DFT results

Q: What does PET-OMat-S (machine-learned potential) give for TaSiC2 (space group P3m1) (-1.5% uniaxial strain along [11-20])?
A: The volume is 12.3 Å³/atom.

Q: What does r2SCAN+D3(BJ) give for GaInSb2 (space group P3m1)?
A: The volume is 31.5 Å³/atom.

Task: estimate the SevenNet-0+D3(BJ) (machine-learned potential) result for PbTiSr2O6 (space group I4/m).
Answer: volume 13.3 Å³/atom

Q: What does DFT (PBEsol) give for Co2Ti (space group P63/mmc)?
A: The volume is 11.8 Å³/atom.
When Co2Ti (Fd-3m) is measured, the volume is 12.55 Å³/atom (diffraction).

Q: What does DFT (PBE) give for AlV6SiC4 (space group P-6m2)?
A: The volume is 10.8 Å³/atom.

Task: estimate the PET-MAD-S 1.6 (machine-learned potential) result for TiHfSe4 (space group Cmmm).
Answer: volume 24.2 Å³/atom

Q: What does SevenNet-0 (machine-learned potential) give for TiNbSr2O6 (space group P4/mmm) (under 16 GPa)?
A: The volume is 12.0 Å³/atom.

Q: What does PET-MAD-S 1.6 (machine-learned potential) give for PbZr2SiO8 (space group I-4m2) (+2.4% axial strain in the [001] direction)?
A: The volume is 12.6 Å³/atom.

Q: What does DFT (PBEsol) give for Sn2ScCuO6 (space group Pmm2)?
A: The volume is 12.2 Å³/atom.

Q: What does PET-OMat-S (machine-learned potential) give for Cu2NiPt (space group C2/m) (under 1.5 GPa)?
A: The volume is 12.5 Å³/atom.

Task: estimate the DFT (r2SCAN) result for Al3As2Sb (space group Cm).
Answer: volume 25.0 Å³/atom

Q: What does DFT (PBE) give for ZnMgO2 (space group R-3m) (-1% biaxial strain parallel to (0001))?
A: The volume is 9.8 Å³/atom.

Task: estimate the r2SCAN+D4 result for Mg2Cd2S3Te (space group Pmmm) (under 2 GPa).
Answer: volume 20.5 Å³/atom

Q: What does PBE+D3(BJ) give for AuBiH4 (space group Cmmm) (at 4.5 GPa)?
A: The volume is 11.5 Å³/atom.

Task: estimate the DFT-LDA result for zinc-blende BP (space group F-43m).
Answer: volume 11.4 Å³/atom
Experimentally, it has a volume of 11.68 Å³/atom (diffraction).

Task: estimate the PET-OMat-S (machine-learned potential) result for ideal beta-cristobalite GeO2 (space group Fd-3m) (-2% biaxial strain parallel to (110)).
Answer: volume 20.8 Å³/atom
In the lab, unstrained GeO2 (P42/mnm) shows a volume of 9.26 Å³/atom (diffraction).

Q: What does LAK give for TiCo (space group Pm-3m)?
A: The volume is 14.1 Å³/atom.

Task: estimate the MACE-MPA-0 (machine-learned potential) result for CoFe2V (space group P4/mmm) (-0.75% axial strain in the [100] direction).
Answer: volume 11.9 Å³/atom

Task: estimate the DFT-LDA result for TaScLi2 (space group Pmm2) (-0.75% axial strain in the [100] direction).
Answer: volume 17.7 Å³/atom

Q: What does DFT-LDA give for stannite-type SnCdCu2Se4 (under 1 GPa)?
A: The volume is 23.1 Å³/atom.
Measurements on SnCdCu2Se4 (I-42m) at ambient pressure find a volume of 24.26 Å³/atom (diffraction).

Q: What does PBEsol+D3 give for GaIn6As7 (space group R3m)?
A: The volume is 27.4 Å³/atom.

Task: estimate the DFT (PBE) result for Ni2Cu3 (space group C2/m) (+2% biaxial strain in the (001) plane).
Answer: volume 11.7 Å³/atom

Q: What does DFT (r2SCAN) give for B20 RuSi?
A: The volume is 13.0 Å³/atom.

Task: estimate the DFT (r2SCAN) result for Y3Si6N11 (space group P4bm) (-1.5% biaxial strain in the (001) plane).
Answer: volume 11.6 Å³/atom

Q: What does PET-OMat-S+D3(BJ) (machine-learned potential) give for HfSSe (space group P2/m) (+1.5% biaxial strain parallel to (100))?
A: The volume is 23.5 Å³/atom.

Task: estimate the DFT-LDA result for GaBNAs (space group P-6m2) (+2% axial strain in the [11-20] direction).
Answer: volume 15.6 Å³/atom

Task: estimate the DFT (PBEsol) result for RbN2 (space group I4/mmm) (-1.5% biaxial strain parallel to (100)).
Answer: volume 20.6 Å³/atom

Q: What does PET-OMat-S (machine-learned potential) give for TaNbC (space group P2/m) (-1% biaxial strain in the (001) plane)?
A: The volume is 14.0 Å³/atom.

Q: What does PW91 give for Ta3Si5Ge8 (space group Pmm2)?
A: The volume is 22.9 Å³/atom.

Q: What does PET-OMAD-S+D3(BJ) (machine-learned potential) give for HgZnSSe (space group R3m) (-1% biaxial strain parallel to (0001))?
A: The volume is 22.8 Å³/atom.

Q: What does PET-OMAD-S (machine-learned potential) give for YScAlN3 (space group Cm) (+3% uniaxial strain along [010])?
A: The volume is 11.4 Å³/atom.

Task: estimate the DFT (PBEsol) result for Ga6Se7 (space group P21/m).
Answer: volume 21.1 Å³/atom